Computed values

According to SevenNet-0 (machine-learned potential), Hf₃TiC₃N (R3m) (-1% biaxial strain in the (0001) plane) has a V/N of 11.6 Å³/atom. At the rVV10 level, Zn₃GeO₄ (R3m) shows a V/N of 12.9 Å³/atom. At the PBE level, WHf₃O₈ (Amm2) shows a V/N of 11.0 Å³/atom. At the PBEsol level, Ti₃VSi₈ (Amm2) shows a V/N of 13.7 Å³/atom. At the PBE level, GaInSc₂O₆ (R3) shows a V/N of 11.8 Å³/atom. At the EAM (force field) level, FeNi (P6̄m2) shows a V/N of 11.3 Å³/atom. Experiment gives FeNi (P4/mmm) a volume of 11.49 Å³/atom (diffraction). At the r2SCAN level, AlW (Cmme) shows a V/N of 15.6 Å³/atom. At the PBEsol level, ZrHfGe₂Se₈ (Pmm2) (at 7.5 GPa) shows a V/N of 20.7 Å³/atom. According to SevenNet-l3i5 (machine-learned potential), Ti₂CdGeO₆ (R3) has a V/N of 12.9 Å³/atom. According to PBEsol, AlIn₂AsSb₂ (P3m1) (at 2 GPa) has a V/N of 29.5 Å³/atom. According to PET-OMAD-S (machine-learned potential), Sn₄Au₂HfCa (P4/mmm) has a V/N of 21.6 Å³/atom. At the PET-OMat-S (machine-learned potential) level, In2PAs (P3m1) (P3m1 order with 38% unlike pairs) shows a V/N of 28.0 Å³/atom.